DFT-HSE06 predicts that K<sub>2</sub>NaCl<sub>3</sub> (P-3m1) has a computed E<sub>g</sub>^dir of 6.43 eV.

DFT-HSE06 gives RbCO<sub>2</sub>F (Pnma) a computed E<sub>g</sub>^dir of 7.14 eV.

r²SCAN+U predicts that LiNi<sub>2</sub>O<sub>4</sub> (Imma) has a computed E<sub>g</sub>^dir of 0.85 eV.

r²SCANh gives Na<sub>2</sub>Pb<sub>3</sub>S<sub>4</sub> (C2/c) a computed E<sub>g</sub>^dir of 2.34 eV, a computed E<sub>gap</sub> with SO coupling of 1.90 eV, a ρ<sub>calc</sub> of 4.43 g/cc and an energy relative to the most stable decomposition products of 63 meV atom⁻¹.

DFT-HSE06 predicts that C-type scandia has a computed E<sub>g</sub>^dir of 5.69 eV. Measurements on it find an optical gap of 5.65 eV (polycrystal, Tauc analysis of the UV absorption edge).

DFT-HSE06 predicts that LiCuTe (P4/nmm) has a computed E<sub>g</sub>^dir of 2.35 eV.

DFT-HSE06 gives SrMn<sub>4</sub>O<sub>8</sub> (C2/m) a computed E<sub>g</sub>^dir of 2.87 eV.

DFT-r2SCAN gives MgBeTe<sub>2</sub> (I-42d) a computed E<sub>g</sub>^dir of 2.58 eV.

DFT-HSE06 predicts that Li<sub>4</sub>P<sub>2</sub>O<sub>8</sub>·4H<sub>2</sub>O (P2<sub>1</sub>/c) has a computed E<sub>g</sub>^dir of 6.49 eV.

DFT-HSE06 gives SrTi(BO<sub>3</sub>)<sub>2</sub> (R-3) a computed E<sub>g</sub>^dir of 4.96 eV and a computed E<sub>gap</sub> with SO coupling of 4.83 eV.

DFT-HSE06 predicts that Gd<sub>3</sub>InO<sub>6</sub> (R-3) has a computed E<sub>g</sub>^dir of 5.20 eV, a ρ<sub>calc</sub> of 7.53 g/cc and an energy relative to the most stable decomposition products of 8 meV atom⁻¹.

DFT-HSE06 predicts that KZnSb (P6<sub>3</sub>/mmc) has a computed E<sub>g</sub>^dir of 1.33 eV.

DFT-HSE06 predicts that BaAgP (P6<sub>3</sub>/mmc) has a computed E<sub>g</sub>^dir of 1.10 eV.

r²SCAN0 gives NaRaP3O9·3H2O (P-1) a computed E<sub>g</sub>^dir of 8.34 eV, a ρ<sub>calc</sub> of 3.22 g/cc and an energy relative to the most stable decomposition products of 37 meV atom⁻¹.

DFT-HSE06 predicts that Cu<sub>2</sub>InAlS<sub>4</sub> (I-4) has a computed E<sub>g</sub>^dir of 2.07 eV.

DFT-HSE06 gives silver(I) dichromate (P-1) a computed E<sub>g</sub>^dir of 2.50 eV.

DFT-HSE06 predicts that BiO2 (C2/c) has a computed E<sub>g</sub>^dir of 2.40 eV. Measurements on it find a band gap of 2.0 eV (powder).

HSE06+D3 gives chalcopyrite copper gallium telluride (I-42d) a computed E<sub>g</sub>^dir of 1.58 eV, a computed E<sub>gap</sub> with SO coupling of 1.33 eV, a ρ<sub>calc</sub> of 6.15 g/cc and an energy relative to the most stable decomposition products of -46 meV atom⁻¹. Experimentally, CuGaTe2 (I-42d) has a band gap of 1.18 eV (chalcopyrite), a band gap of 1.2 eV (chalcopyrite, 300 K) and a density of 5.99 g/cm³ (chalcopyrite).

DFT-HSE06 predicts that β-gallium oxyhydroxide (Pmn2<sub>1</sub>) has a computed E<sub>g</sub>^dir of 5.30 eV. When GaO(OH) (Pnma) is measured, the band gap is 4.9 eV (nanostructure, UV-vis absorption).

DFT-HSE06 gives MnPt2Se6 (P-31m) a computed E<sub>g</sub>^dir of 0.45 eV and a computed E<sub>gap</sub> with SO coupling of 0.42 eV.

DFT-HSE06 predicts that Ag<sub>2</sub>MgGeTe<sub>4</sub> (I-4) has a computed E<sub>g</sub>^dir of 1.09 eV and a computed E<sub>gap</sub> with SO coupling of 0.87 eV.

DFT-HSE06 gives TaNbO<sub>4</sub> (C2/m) a computed E<sub>g</sub>^dir of 0.71 eV.

DFT-HSE06 predicts that AgCd<sub>2</sub>F<sub>5</sub> (P3m1) has a computed E<sub>g</sub>^dir of 2.27 eV.

DFT-HSE06 predicts that CaFeOSe (Cmc2<sub>1</sub>) has a computed E<sub>g</sub>^dir of 3.10 eV. In experiments on it, the band gap is 2.11 eV (polar orthorhombic layered polymorph (Cmc21), powder, diffuse reflectance UV-visible spectroscopy).